Calculations on NaSmSe<sub>2</sub> [R-3m] with r2SCAN+rVV10 (remark: 4f moments left out) yield a magnetization M of 0.00 Bohr magnetons per atom.
With r²SCAN, we obtain for Ba<sub>2</sub>Ni<sub>3</sub> [P-3m1] a mean atomic volume of 27.8 A^3/atom.
With PBEsol, harmonic, we obtain for Li3ZnSbO5 [Cm] (element: Sb) a PBEsol frequency of the lowest zone-center optical mode (imaginary given as negative) of 120 1/cm, a highest Γ-point phonon frequency without LO-TO splitting (PBEsol) of 628 1/cm, a PBEsol frequency of the softest cell-doubling mode (negative values denote imaginary modes) of 35 1/cm, a PBEsol frequency of the most unstable phonon mode (negative, or 0 if no mode is unstable) of 0 1/cm, a highest phonon frequency calculated with PBEsol of 737 1/cm and a PBEsol mean phonon frequency ⟨ω⟩ of 349 1/cm.
With r²SCAN, we obtain for Tm<sub>4</sub>IrHg<sub>2</sub>Cd [P4/mmm] a formation energy of -0.64 eV per atom.
With r²SCAN, we obtain for LiSrHF<sub>2</sub> [P4/mmm] a magnetization M of 0.00 Bohr magnetons per atom.
With r²SCAN, we obtain for ScIrSb [Pnma] a solar absorptance of a flat surface of 50 %, a localized surface plasmon resonance quality factor −ε<sub>1</sub>/ε<sub>2</sub> at 633 nm of 0.00 and an optical reflectivity at a wavelength of 633 nm of 39 %.
When La3Al (Pm-3m) is measured, the electron–phonon coupling constant is 0.88 (single crystal, by McMillan's formula, McMillan equation). Calculations on La<sub>3</sub>Al [Pm-3m] with linear response in r2SCAN yield an electron-phonon coupling constant λ (r2SCAN) of 2.99.
With r²SCAN, we obtain for Ba<sub>2</sub>HfS<sub>4</sub> [I4/mmm] an average electron effective mass of 0.29 m_e.
With r2SCAN+rVV10, we obtain for PbY<sub>2</sub>I<sub>2</sub> [P-3m1] a mean atomic volume of 35.6 A^3/atom.
Calculations on NaCoAs [P4/nmm] with r²SCAN yield a formation energy of -0.33 eV per atom.
Calculations on zinc-blende GeC with HSE yield a theoretical direct gap E<sub>g</sub>^dir of 4.54 eV.
Calculations on KAl(SO4)2 [P-3] with r²SCAN (remark: without LO-TO splitting) yield a highest phonon wavenumber at q = 0 (without LO–TO splitting) of 1302 1/cm.
Calculations on YRu<sub>2</sub>Ge<sub>2</sub> [I4/mmm] with r²SCAN yield a width of the energy window where the principal components of Re ε differ in sign of 0.00 eV, a C* value in CIELAB colour space of 4, a CIE 1976 lightness (L*) of 72, an a* (redness/greenness) of 1, a b* color value (+ yellow, − blue) of 4 and a minimum plasma energy over polarizations of 3.77 eV.
With r²SCAN, we obtain for CaYTe<sub>2</sub> [P4/mmm] an electrical resistivity at 300 K of 32.8 uOhm cm.
With G0W0@r2SCAN (with r2SCAN's spin-orbit coupling added), we obtain for Cs<sub>2</sub>HgO<sub>2</sub> [I4/mmm] a theoretical direct QP gap (G₀W₀+SOC) of 4.19 eV and a theoretical difference between the direct and fundamental band gaps (G0W0+SOC) of 0.09 eV.
In experiments on BaSnS2 (monoclinic, P21/c), the band gap is 2.4 eV. With HSE, we obtain for BaSnS<sub>2</sub> [Pmn2<sub>1</sub>] a theoretical direct gap E<sub>g</sub>^dir of 1.38 eV and a theoretical E<sub>g</sub> (with SOC) of 1.35 eV.
Calculations on TcBe<sub>3</sub> [Pm-3m] with GGA-PBE yield a mean atomic volume of 9.6 A^3/atom.
Calculations on CdAs [Pbca] with r2SCAN+D4 yield a mean atomic volume of 23.6 A^3/atom.
With anisotropic Eliashberg theory in PBEsol, we obtain for SrZn<sub>2</sub>Al<sub>2</sub> [I4/mmm] an anisotropic Eliashberg T<sub>c</sub> of 0.0 K.
With r²SCAN, we obtain for anticotunnite Mg<sub>2</sub>Ge a magnetization M of 0.00 Bohr magnetons per atom.
With r2SCAN+rVV10, we obtain for CsBeCl<sub>3</sub> [Amm2] a formation energy of -1.99 eV per atom.
Experiment gives LiN3 (C2/m) a density of 1.83 g/cm³ (298 K). With r²SCAN, we obtain for LiN3 [R-3m] a volumetric mass density of 1.70 g/cm3, a ΔE vs. competing phases of 46 meV per atom, an atomisation energy per atom of 4.11 eV per atom and a DOS at E<sub>F</sub> of 0.29 per eV per atom.
With r²SCAN, we obtain for β-BaZn2As2 [I4/mmm] a maximum zone-center phonon frequency without the nonanalytic correction of 214 1/cm, a wavenumber of the softest optical phonon of 63 1/cm and a frequency of Ba vibrating in phase with its periodic images of 58 1/cm.
Calculations on Ruddlesden-Popper Ba2SnO4 [I4/mmm] with the study of doping limits (r2SCAN+rVV10, against HSE06's band edges) yield a Fermi-level limit for hole doping, measured upward from the top of the valence band of 0.65 eV and an n-type doping limit below the CBM of -0.02 eV.